We ran GW (G0W0 from r2SCAN) on BaYCuTe3 (Cmcm) and found that its calculated bandgap energy is 1.54 eV.

We ran G0W0 from PBE on CuNb3O8 (P21/c) (r2SCAN-optimized structure) and found that its calculated bandgap energy is 1.50 eV. In the lab, it shows a band gap of 1.27 eV (powder, optical absorption edge).

When PbReO4Cl (Pmn21) is calculated with GW (G0W0 from r2SCAN), the calculated bandgap energy is 5.69 eV.

When spinel FeRh2S4 is calculated with HSE06 hybrid DFT, the calculated bandgap energy is 1.50 eV.